Simulation summary

Compound; Space group; Case; Method; Remark; Result; experiment
CaAgO2; Cmme; -; PBEsol; -; mean density of states in a window of roughly ±0.2 eV centred on E_F 0.186 states/eV per atom; -
rutile titania; P42/mnm; -; GFN1-xTB (tight binding); -; cell volume per atom 9.3 Å3/atom; volume 10.41 Å³/atom (diffraction)
CrTaO2S2; Cmmm; -; LDA; -; total magnetic moment per atom 0.46 Bohr magnetons per atom; -
TaRu3; Pm-3m; +1% uniaxial strain along [110]; r2SCAN; -; "D_calc 13.74 g/cm3; longest center-to-vertex distance in the Ru coordination polyhedron 2.769 Å"; -
SnSiGe2; I-42d; under uniaxial strain of +2% in the [001] direction, other dimensions fixed; PET-MAD-S 1.6 (machine-learned potential); -; lowest zone-center optical phonon frequency (negative if imaginary) 73.27 1/cm; -
GeHf2O6; C222; (100) biaxial strain, ε = -1%; PBE; doubtful; m_h* (harmonic average over directions) 2.764 m₀; -
In3GaN4; P3m1; at the lattice parameters of In3ScN4; r2SCAN; -; lowest zone-center optical phonon frequency (negative if imaginary) 68.79 1/cm; -
Cd4S3Te; Amm2; -; PBE; doubtful: the gap is so narrow that the bands may be inverted; electron effective mass m* 0.08 m₀; -
Cu3Al5; Pmm2; under uniaxial strain of -2.25% in the [001] direction; EAM (force field); -; cell volume per atom 13.4 Å3/atom; -
Ga3AlO6; Cm; (100) biaxial strain, ε = +0.5%; PBE; doubtful; m_h* (harmonic average over directions) 3.485 m₀; -
NiSe; R3m; -; rev-vdW-DF2; -; "mean density of states in a window of roughly ±0.2 eV centred on E_F 0.550 states/eV per atom; relative energy vs. the P4/nmm polymorph -85.95 meV per atom"; -
SnGeSi2O8; C2; (001) biaxial strain, ε = +3%; PBE; -; "unit-cell edge length a 7.511 Å; b lattice parameter 7.491 Å; unit-cell parameter c 7.290 Å; D_calc 3.041 g/cm3; average nearest-neighbour interatomic distance 1.674 Å; shortest O–neighbor distance in the first coordination shell 1.636 Å"; -
InGaSe2; I222; -0.75% biaxial strain in the (001) plane; r2SCAN; -; "longest center-to-vertex distance in the Ga coordination polyhedron 3.482 Å; perpendicular strain ε_⊥ along the (001) normal 0.596 %"; -
Na4H3F; P4/mmm; +1.5% shear strain between [110] and [001]; PBEsol; without LO-TO splitting; highest Γ-point phonon frequency 895 1/cm; -
YLuO3; R32; -; PBE; -; electron effective mass m* 0.43 m₀; -
rutile germanium oxide; P42/mnm; under uniaxial strain of -0.8% in the [100] direction; HSE06@PBE; -; computed bandgap energy 3.44 eV; unstrained GeO2 (rutile, P42/mnm): band gap 4.68 eV
AlGaP2; P3m1; -; PBEsol; -; cell volume per atom 20.3 Å3/atom; -
CoCO3; R-3c; -; PBE; -; cell volume per atom 9.5 Å3/atom; volume 9.39 Å³/atom (diffraction)
WMoSe4; P-6m2; (0001) biaxial strain, ε = -1.5%; PBE+D3(BJ); -; "strain energy per atom 6.854 meV per atom; mean biaxial stress (tension positive) -3.624 GPa"; -
Si5Ge3Sn2; R3m; -; r2SCAN; doubtful: the gap is so narrow that the bands may be crossed or inverted; computed bandgap energy 0.03 eV; -
AlCl3; -; sheet, +2% biaxial strain in its plane; GLLB-SC; doubtful; m_h* (harmonic average over directions) 2.490 m₀; -
AgLaF4; P-6m2; -; HSE06; -; computed bandgap energy 4.59 eV; -
LaTlSSe; R3m; -; MACE-MPA-0 (machine-learned potential); -; cell volume per atom 31.5 Å3/atom; -
Cd2ZnTe3; P3m1; -2.4% biaxial strain in the (0001) plane; PBE; -; cell volume per atom 32.9 Å3/atom; -